MgNb2O4 (magnesium niobium oxide) [Pbcn, #60]
functional: HSE
calculated minimum direct band gap: 2.36 eV
calculated band gap including spin-orbit coupling: 2.22 eV

Li2Sr3B26 [Pbam]
functional: HSE
calculated minimum direct band gap: 0.99 eV
calculated band gap including spin-orbit coupling: 0.88 eV

MgAl2SnP4 (magnesium aluminum tin phosphide) [I-4, #82]
functional: HSE
calculated minimum direct band gap: 2.21 eV
calculated band gap including spin-orbit coupling: 2.15 eV

Ru2HfSi [Fm-3m]
functional: r²SCANh
calculated minimum direct band gap: 0.89 eV
calculated band gap including spin-orbit coupling: 0.78 eV
calculated density: 11.78 g/cm3
energy relative to competing phases: -96 meV per atom

AgMnVO4 [Pnma]
functional: r²SCAN+U+rVV10
calculated minimum direct band gap: 2.29 eV
calculated band gap including spin-orbit coupling: 2.12 eV

ScRu2Sb (scandium ruthenium antimonide) [Fm-3m, #225]
functional: HSE
calculated minimum direct band gap: 0.25 eV
calculated band gap including spin-orbit coupling: 0.13 eV

Ba4Zn5As4O3 [Pmna, #53]
functional: HSE
calculated minimum direct band gap: 0.90 eV

Zn2VO4 [Imma]
functional: HSE
calculated minimum direct band gap: 2.99 eV
calculated density: 5.50 g/cm3
energy relative to competing phases: 55 meV per atom
experiment: Zn2VO4 (Fd-3m): density 5200 kg/m³

BaSr2Ge3O9 [P-1]
functional: HSE
calculated minimum direct band gap: 5.05 eV

ScGaO3 (scandium gallium oxide) [R3c, #161]
functional: HSE
calculated minimum direct band gap: 5.75 eV
calculated band gap including spin-orbit coupling: 5.72 eV

BAs [R3m, #160]
functional: HSE06+D3
calculated minimum direct band gap: 3.31 eV
calculated band gap including spin-orbit coupling: 1.71 eV
energy relative to competing phases: 7 meV per atom
experiment: BAs (F-43m): smallest direct gap 4.12 eV (298 K, ellipsometry); BAs (zincblende, F-43m): band gap 1.82 eV

Si3O3(PO4)2 [P-3c1, #165]
functional: HSE
calculated minimum direct band gap: 7.48 eV

PtGeTe [P2_13, #198]
functional: HSE
calculated minimum direct band gap: 0.89 eV
calculated band gap including spin-orbit coupling: 0.54 eV

Ag2VO2(AsO4) [P-1, #2]
functional: HSE
calculated minimum direct band gap: 2.94 eV
calculated band gap including spin-orbit coupling: 2.86 eV

spinel Y2CdSe4
functional: HSE
calculated minimum direct band gap: 1.48 eV
calculated band gap including spin-orbit coupling: 1.33 eV

TlInGa2N4 (thallium indium gallium nitride) [I-42m, #121]
functional: HSE
calculated minimum direct band gap: 0.74 eV
calculated band gap including spin-orbit coupling: 0.74 eV

AlO(OH) [P21/m]
functional: HSE
calculated minimum direct band gap: 7.83 eV

LiHg2AlO4 (lithium mercury aluminum oxide) [Pc, #7]
functional: HSE
calculated minimum direct band gap: 3.34 eV

Ba2HfTe4 (barium hafnium telluride) [Pbam, #55]
functional: HSE
calculated minimum direct band gap: 1.05 eV
calculated band gap including spin-orbit coupling: 0.84 eV

Ag4BeAl2Si3O12 [P-42c, #112]
functional: HSE
calculated minimum direct band gap: 3.58 eV
calculated band gap including spin-orbit coupling: 3.54 eV
calculated density: 3.44 g/cm3
energy relative to competing phases: 23 meV per atom

LiAgF4 (lithium silver fluoride) [C2/c, #15]
functional: HSE
calculated minimum direct band gap: 3.45 eV
calculated band gap including spin-orbit coupling: 3.32 eV

AgAlTe2 (silver aluminum telluride) [Ibam, #72], no spin
functional: r²SCAN+rVV10
calculated minimum direct band gap: 0.92 eV
experiment: AgAlTe2 (chalcopyrite, I-42d): band gap 2.27 eV (direct)

Tl2ThI6 [C2/c]
functional: HSE
calculated minimum direct band gap: 2.93 eV
calculated band gap including spin-orbit coupling: 2.69 eV

NaAlGeO4 [I-4, #82]
functional: HSE
calculated minimum direct band gap: 6.12 eV
calculated band gap including spin-orbit coupling: 5.91 eV

CaCdTe2 (calcium cadmium telluride) [R-3m, #166]
functional: r²SCAN+rVV10
calculated minimum direct band gap: 1.74 eV

ThOs2P2 (thorium osmium phosphide) [Pnma, #62]
functional: HSE
calculated minimum direct band gap: 0.74 eV
calculated band gap including spin-orbit coupling: 0.59 eV

CaGeO3 perovskite [Pnma, #62]
functional: HSE
calculated minimum direct band gap: 3.96 eV
calculated band gap including spin-orbit coupling: 3.89 eV

Al2TeSe2 [Cc, #9]
functional: HSE
calculated minimum direct band gap: 1.94 eV
calculated band gap including spin-orbit coupling: 1.84 eV

TlCoO2(OH)2 [Pc]
functional: HSE
calculated minimum direct band gap: 2.81 eV

LiNbSeS [R3m, #160]
functional: HSE
calculated minimum direct band gap: 1.90 eV
calculated band gap including spin-orbit coupling: 1.07 eV

Sr2BiGaS5 [Pnma]
functional: HSE
calculated minimum direct band gap: 3.02 eV
calculated band gap including spin-orbit coupling: 2.52 eV

Cs2O [Pnma]
functional: HSE
calculated minimum direct band gap: 2.06 eV
calculated band gap including spin-orbit coupling: 1.96 eV
experiment: Cs2O (R-3m): smallest direct gap 2.2 eV (powder, 4.2 K, optical absorption), band gap 2.0 eV (n-type)